Computed values

## NbW2MoSe8 (space group Pmm2)
GFN1-xTB (tight binding) results
remark: without LO-TO splitting
highest zone-center phonon: 301 cm-1

## ordered Zr0.5Ti0.5Si (space group Pmmm)
PET-OMAD-S (machine-learned potential) results
remark: without LO-TO splitting
highest zone-center phonon: 367 cm-1

## ordered ZnSe0.5S0.5 (space group P3m1), [11-20] axis strained uniaxially by +1%
r2SCAN+D3(BJ)-ATM results
remark: without LO-TO splitting
highest zone-center phonon: 337 cm-1

## TaTiSi2 (space group Cmmm), +1.6% biaxial strain in the (010) plane
LDA results
remark: without LO-TO splitting
highest zone-center phonon: 359 cm-1

## Ti2TaC2N (space group I4mm)
PET-OMat-S (machine-learned potential) results
remark: without LO-TO splitting
highest zone-center phonon: 657 cm-1

## ordered SnS0.25Se0.75 (space group P4/mmm)
PET-OMAD-S (machine-learned potential) results
remark: without LO-TO splitting
highest zone-center phonon: 162 cm-1

## ordered W0.5Mo0.5O3 (space group P4mm), at 3 GPa
PET-MAD-S 1.6 (machine-learned potential) results
remark: without LO-TO splitting
highest zone-center phonon: 1015 cm-1

## CsCl-type ScRu, biaxial ε∥ = +1.5%, (001) plane
r²SCAN results
remark: without LO-TO splitting
highest zone-center phonon: 210 cm-1

## Tl2Pb2CuO6 (space group I4/mmm)
SevenNet-l3i5 (machine-learned potential) results
remark: without LO-TO splitting
highest zone-center phonon: 611 cm-1

## lanthanum iron silicide LaFeSi (space group P4/nmm), uniaxially strained by -4.5% along [001], zero transverse strain
PBEsol results
remark: without LO-TO splitting
highest zone-center phonon: 392 cm-1

## hafnium platinum nickel germanide Hf2PtNiGe2 (space group P-4m2)
SevenNet-l3i5+D3(BJ) (machine-learned potential) results
remark: without LO-TO splitting
highest zone-center phonon: 245 cm-1

## tin disulfide, sheet
r²SCAN results
remark: without LO-TO splitting
highest zone-center phonon: 362 cm-1

## cupric oxide (space group P42/mmc)
MACE-MPA-0 (machine-learned potential) results
remark: without LO-TO splitting
highest zone-center phonon: 459 cm-1
expt.: CuO (monoclinic tenorite, C2/c): highest zone-centre phonon = 633.5 cm⁻¹ (powder, in situ Raman)

## barium calcium silicide BaCa4Si3 (space group P4/mmm)
SevenNet-l3i5 (machine-learned potential) results
remark: without LO-TO splitting
highest zone-center phonon: 331 cm-1

## CdZnS2 (space group R3m), -1.5% biaxial strain in the (10-10) plane, other dimensions held
PBEsol results
remark: without LO-TO splitting
highest zone-center phonon: 340 cm-1

## trigonal Te (space group P3121), +0.75% biaxial strain in the (10-10) plane
PBEsol results
remark: without LO-TO splitting
highest zone-center phonon: 133 cm-1
expt.: unstrained Te (P3221): highest zone-centre phonon = 142 cm⁻¹ (Raman)